DFT results

Task: estimate the DFT (LDA) result for TlAsSe2 (P21/c, No. 14).
Answer: cell parameter a 6.024 Å, length of lattice vector b 23.025 Å, c-axis length 12.300 Å and angle β between lattice vectors a and c 110.22 degrees

Q: What does GLLB-SC give for bismuthinite (bismuth trisulfide) (No. 62) (geometry from r2SCAN plus rVV10 nonlocal correlation)?
A: The calculated bandgap is 2.60 eV.
In the lab, it shows a band gap of 1.3 eV (298 K).

Q: What does optB86b-vdW give for honeycomb sodium iridate?
A: The Ir spin magnetic moment m$_s$ is 0.45 Bohr magnetons.
As measured, it has an ordered moment of 0.22 μB (single crystal, for Ir, single-crystal neutron diffraction).

Q: What does revTPSS give for α-disodium molybdate?
A: The enthalpy of formation is -2.01 eV atom⁻¹.
As measured, it has a formation enthalpy of -1467.7 kJ/mol.

Task: estimate the r²SCAN+rVV10 result for CdCl2-type manganese dichloride.
Answer: enthalpy of formation -1.67 eV atom⁻¹
When it is measured, the formation enthalpy is -481.3 kJ/mol (298 K).

Q: What does RPBE give for disodium hexatitanate (No. 12)?
A: The enthalpy of formation is -2.75 eV atom⁻¹.
As measured, it has a formation enthalpy of -6320 kJ/mol (powder, 298.15 K, hydrofluoric acid solution calorimetry).

Task: estimate the r²SCAN0 result for niter (nitrate of potash).
Answer: ε$_∞$ 2.01

Task: estimate the DFT-PBE result for L12 Cu3Au (Pm-3m).
Answer: elastic modulus C$_{33}$ 178 GPa, elastic modulus C$_{44}$ 65.2 GPa and elastic modulus C$_{66}$ 65.2 GPa
In the lab, it shows a C44 of 66.3 GPa (fcc, single crystal, ordered).

Q: What does revPBE give for cerussite (PbCO3) (Pnma)?
A: The cell parameter a is 6.515 Å, the length of lattice vector b is 5.295 Å and the c-axis length is 8.597 Å.
Experimentally, it has a = 6.147, b = 5.183, c = 8.499 Å (diffraction, on the paper's own axes).

Task: estimate the revPBE+D3 result for triclinic CuWO4 (P-1) (remark: in its own antiferromagnetic order).
Answer: magnetic moment per atom 0.00 μB per atom

Q: What does revTPSS give for D022 niobium trialuminide?
A: The enthalpy of formation is -0.43 eV atom⁻¹.

Task: estimate the HSE06+D3 result for calcite (calcium carbonate).
Answer: enthalpy of formation -2.41 eV atom⁻¹
Experimentally, it has a formation enthalpy of -1206.9 kJ/mol (298 K).

Q: What does BLYP give for spinel iron(II) orthogermanate?
A: The magnetic moment per atom is 1.14 μB per atom.

Task: estimate the PBE+D3 result for hexagonal Mn$_3$Ge (remark: in its own antiferromagnetic order).
Answer: magnetic moment per atom 0.00 μB per atom
Experiment gives Mn3Ge (D0_22, I4/mmm) a saturation moment per atom of 0.23 μB (298 K, composition Mn3.4Ge).

Q: What does PET-OMat (a learned potential that was trained on PBE), at its own relaxed structure and not DFT's give for Co$_2$FeGa (No. 225)?
A: The cell volume per atom is 11.7 Å3/atom.
In experiments on it, the volume is 11.80 Å³/atom (diffraction).

Task: estimate the DFT-r2SCAN result for rocksalt magnesium monoxide.
Answer: calculated minimum direct band gap 5.68 eV
As measured, it has a band gap of 7.8 eV.